Simulation summary

Crystal & Symmetry & Case & Method & Remark & Result & observed \\
\hline
KRbMgZn$_2$Se$_4$ & Cm & - & r2SCAN & without LO-TO splitting & maximum zone-center phonon frequency (no LO-TO splitting) 276 cm⁻¹ & - \\
RbLiO & F$\bar{4}$3m & - & LDA & - & conduction-band effective mass 0.41 m_e & - \\
K$_2$Li$_2$TeSe & Pmc2$_1$ & - & r2SCAN & - & theoretical density 3.108 g/cm3; mean nearest-neighbor separation 2.920 Å; lattice parameter along the a axis 4.747 Å; unit-cell parameter b 8.271 Å; cell length c 8.128 Å; mean bond length at the Te site for 4-fold coordination 2.917 Å & - \\
ScHf$_3$Zr$_2$ & P$\bar{6}$2m & - & HSE06 & - & DOS within ~0.2 eV of E$_F$ 0.486 states/eV per atom & - \\
Li$_2$AlBSe$_4$ & I$\bar{4}$ & - & HISS & without LO-TO splitting & maximum zone-center phonon frequency (no LO-TO splitting) 603 cm⁻¹ & - \\
ScAgIn & Pm & - & optB88-vdW & - & DOS within ~0.4 eV of E$_F$ 0.732 states/eV per atom & - \\
normal spinel magnesium aluminum oxide & - & - & PBEsol & - & lowest ω$_{opt}$(Γ) (< 0 if imaginary) 254.2 cm⁻¹; orientationally averaged electronic relative permittivity ε$_r$,∞ 3.116; directionally averaged long-wavelength refractive index 1.765; signed birefringence (n$_ε$ − n$_ω$) 0.000 & electronic permittivity 2.96 (square of refractive index), refractive index 1.72 (mean index) \\
hexagonal Pd$_2$Ge & - & - & HSE06 & - & volume per atom 14.9 Å^3/atom & - \\
In$_4$GaP$_4$As & I$\bar{4}$m2 & 1 GPa & PBEsol & - & volume per atom 24.4 Å^3/atom & - \\
NbN (niobium mononitride) & R3m & - & HSE06 & - & volume per atom 10.6 Å^3/atom & NbN (Fm-3m): volume 10.57 Å³/atom (diffraction) \\
ordered Mg$_{0.5}$Zn$_{0.5}$O & P$\bar{3}$m1 & [0001] axis strained by +1%, remaining dimensions unchanged & HSE06 & - & calculated E$_{gap}$ 3.64 eV & Mg0.5Zn0.5O (alloy): band gap 4.5 eV (film, metastable solid solution) \\
MoGeSi & Cmmm & - & PET-OMat-S (machine-learned potential) & - & volume per atom 14.4 Å^3/atom & - \\
Hf$_2$TiTe$_6$ & R$\bar{3}$ & - & r2SCAN+rVV10 & - & DOS within ~0.2 eV of E$_F$ 0.329 states/eV per atom & - \\
Ga$_4$NAs$_2$Sb & I$\bar{4}$2m & - & PBEsol & - & volume per atom 20.3 Å^3/atom & - \\
SrZn$_2$GaSn & Imm2 & - & PET-MAD-S 1.6 (machine-learned potential) & - & lowest ω$_{opt}$(Γ) (< 0 if imaginary) 21.46 cm⁻¹ & - \\
Li$_2$YO$_6$I & R$\bar{3}$ & - & mBEEF & - & ΔE$_f$ -2.07 eV per atom & - \\
BaCaNb$_2$B$_8$ & Immm & - & BEEF-vdW & - & volume per atom 11.3 Å^3/atom & - \\
ordered SrTe$_{0.25}$Se$_{0.75}$ & R$\bar{3}$m & - & TASK & - & calculated E$_{gap}$ 3.16 eV & - \\
MgNiPd$_2$ & P4/mmm & - & r2SCAN & - & volume per atom 13.9 Å^3/atom & - \\
LiSc$_2$TaO$_6$ & R3 & under biaxial strain of +2.25% in the (0001) plane & r2SCAN & - & strain energy per atom 11.52 meV/atom; mean in-plane normal stress in the tension-positive convention 6.930 GPa & - \\
Fr$_4$Na$_4$Te$_3$Se & I4mm & +2% [110] uniaxial strain & HSE06 & - & calculated direct gap E$_g$,dir 2.465 eV; strain energy per atom 1.034 meV/atom; σ (uniaxial, tension positive) 0.433 GPa & - \\
Hf$_2$TiC$_3$ & I4/mmm & same cell size and shape as Ta$_2$TiC$_3$ & vdW-DF2 & - & DOS within ~0.2 eV of E$_F$ 0.133 states/eV per atom & - \\
KMgAuSe2 & P2/c & - & PBEsol & - & calculated direct gap E$_g$,dir 2.174 eV & - \\
RuCuZnSn & F$\bar{4}$3m & - & MACE-MPA-0 (machine-learned potential) & - & single-crystal elastic constant C11 134.8 GPa; single-crystal elastic constant C12 137.2 GPa; single-crystal elastic constant C44 55.96 GPa & - \\
ordered Sc$_{0.8}$Al$_{0.2}$N & Immm & - & PBEsol & without LO-TO splitting & maximum zone-center phonon frequency (no LO-TO splitting) 690 cm⁻¹ & - \\
Mo (molybdenum) & - & -1% [110] uniaxial strain & HLE17 & - & DOS within ~0.2 eV of E$_F$ 0.737 states/eV per atom; mean Fermi velocity ⟨v$_F$⟩ 7.650 10⁵ m/s & - \\
Sc$_3$ZnGa$_2$ & P4/mmm & - & HSE06 & - & DOS within ~0.2 eV of E$_F$ 0.391 states/eV per atom & - \\
AuAg2Zn & I4/mmm & on the lattice of AuCu2Zn & r2SCAN & - & ab-plane ρ × λ 7.920 10⁻¹⁶ Ω m²; out-of-plane (c-axis) ρλ product 7.320 10⁻¹⁶ Ω m² & - \\
Y3RhZn2 & P4/mmm & - & MACE-MPA-0 (machine-learned potential) & - & volume per atom 22.0 Å^3/atom & - \\
BaMgPH & P63mc & -1% biaxial strain in the (0001) plane & r2SCAN & - & volume per atom 22.8 Å^3/atom & - \\
MnFeAuC & P2/m & - & PBEsol & - & DOS within ~0.4 eV of E$_F$ 0.691 states/eV per atom; degree of spin polarisation around E$_F$ -34.88 %; Hill shear modulus 82.21 GPa; modulus of elasticity (Hill average) 216.9 GPa; maximum phonon frequency at Γ (simulation cell) 694.2 cm⁻¹; highest spin magnetic moment among all atomic sites 2.125 Bohr magnetons & - \\
TiTaCo$_2$Si$_2$ & Amm2 & under biaxial strain of -3.6% in the (010) plane & PET-OMat-S (machine-learned potential) & without LO-TO splitting & maximum zone-center phonon frequency (no LO-TO splitting) 416 cm⁻¹ & - \\